Calculated properties

Task: estimate the SevenNet-0 (machine-learned potential) result for LaYGa$_2$O$_6$ (P4/mmm).
Answer: elastic constant C44 73.18 GPa

Task: estimate the WC result for a sheet of InS.
Answer: calculated smallest direct gap 2.015 eV

Task: estimate the r2SCAN0 result for 2H-WSe$_2$ (P6$_3$/mmc).
Answer: calculated smallest direct gap 2.953 eV
When it is measured, the smallest direct gap is 1.78 eV (2H, single crystal, 117 K, A exciton series limit, n = 2 to 5, thickness above 200 nm, exciton absorption series).

Q: What does DFT-r2SCAN give for ordered W$_{0.25}$Mo$_{0.75}$ (P2/m)?
A: The density of states within about 0.2 eV of the Fermi level is 0.519 states/eV per atom.

Q: What does DFT-PBEsol give for LuYO$_3$ (P3m1) (remark: without LO-TO splitting)?
A: The highest zone-center phonon frequency is 524 cm⁻¹.

Q: What does DFT-PBE give for BaGeO3 (R32) (remark: doubtful)?
A: The lattice constant a is 6.074 Å and the mean distance from the Ba site to its 3 nearest neighbours is 2.450 Å.

Q: What does DFT-PBE give for 4H-ZnS (P6$_3$mc) (started as P63mc (form 2))?
A: The energy relative to the P63mc (form 1) structure is 0.14 meV/atom.

Task: estimate the PET-OMat-S+D3(BJ) (machine-learned potential) result for t-ZrO$_2$.
Answer: lowest optical phonon at the zone centre (negative if imaginary) 110.1 cm⁻¹

Q: What does DFT-PBEsol give for Li$_2$SrSnS$_4$ (I$\bar{4}$2m) (-1.2% uniaxial strain along [100])?
A: The lowest optical phonon at the zone centre (negative if imaginary) is 96.97 cm⁻¹, the mean electronic relative permittivity is 5.378 and the long-wavelength refractive index (mean over directions) is 2.319.

Task: estimate the HSE06@PBE result for SrHfO$_3$ (Imma) (-1.5% biaxial strain in the (001) plane).
Answer: calculated smallest direct gap 5.792 eV
In the lab, SrHfO3 (Pnma) shows a band gap of 6.1 eV (film, spectroscopic ellipsometry).

Q: What does rigid-ion Morse (force field) give for orthorhombic Ba$_2$SiO$_4$ (+1.5% biaxial strain in the (010) plane)?
A: The volume is 16.8 Å³ per atom.
Experiment gives unstrained Ba2SiO4 (Pnma) a volume of 15.84 Å³/atom (diffraction).

Q: What does revPBE give for TaIrO$_4$ (Cmmm)?
A: The bulk modulus is 243 GPa.

Task: estimate the DFT-PBE result for a sheet of ordered PtSe$_{0.75}$S$_{0.75}$Te$_{0.5}$ (remark: doubtful).
Answer: ionization potential 4.81 eV

Q: What does PET-OMat-S (machine-learned potential) give for TiSiC$_2$ (P6$_3$mc)?
A: The elastic constant C44 is 57.65 GPa.

Q: What does rev-vdW-DF2 give for a sheet of PtSe?
A: The density of states within about 0.2 eV of the Fermi level is 0.652 states/eV per atom.

Q: What does DFT (LDA) give for ordered YGa$_{0.5}$Al$_{0.5}$N$_2$ (P2/m)?
A: The volume is 11.3 Å³ per atom.

Task: estimate the DFT-PBEsol result for MgZn3Te4 (I-42m) (+0.8% uniaxial strain along [110]).
Answer: volume 29.4 Å³ per atom

Task: estimate the HSE06@PBE result for Na4Ag4SeSTe2 (I4mm) (+1.2% biaxial strain in the (001) plane).
Answer: calculated band gap 0.94 eV

Q: What does DFT-PBE give for ordered In$_{0.6}$Ga$_{0.4}$As (I$\bar{4}$m2) (-0.5% biaxial strain in the (100) plane)?
A: The energy relative to the unstrained cell is 0.492 meV/atom and the mean in-plane stress, positive in tension is -0.544 GPa.

Task: estimate the PET-OMat-S (machine-learned potential) result for α-Cr$_2$O$_3$ (+1% biaxial strain in the (0001) plane).
Answer: energy relative to the unstrained cell 2.279 meV/atom and mean in-plane stress, positive in tension 3.529 GPa

Q: What does rev-vdW-DF2 give for CdP$_2$SnS$_6$ (R$\bar{3}$) (R-3 order with 100% unlike pairs)?
A: The formation energy is -0.45 eV per atom.

Q: What does DFT-r2SCAN give for HfGeSi$_2$Se$_8$ (P3m1) (remark: doubtful: the result may have an error that comes from the set-up or the analysis)?
A: The mean distance from the Se site to its first shell of neighbours is 2.332 Å.

Task: estimate the DFT-PBEsol result for cubic TaC.
Answer: lattice constant a 4.443 Å, density 14.61 g/cm³, mean distance to the nearest neighbour 2.222 Å and shortest distance from Ta to another atom 2.222 Å
Experimentally, it has a = 4.446 Å (NaCl type (B1)) and a density of 14.49 g/cm³ (NaCl type).

Task: estimate the TPSS result for MgScGaO$_4$ (R3m) (+1.5% uniaxial strain along [0001]).
Answer: calculated smallest direct gap 3.177 eV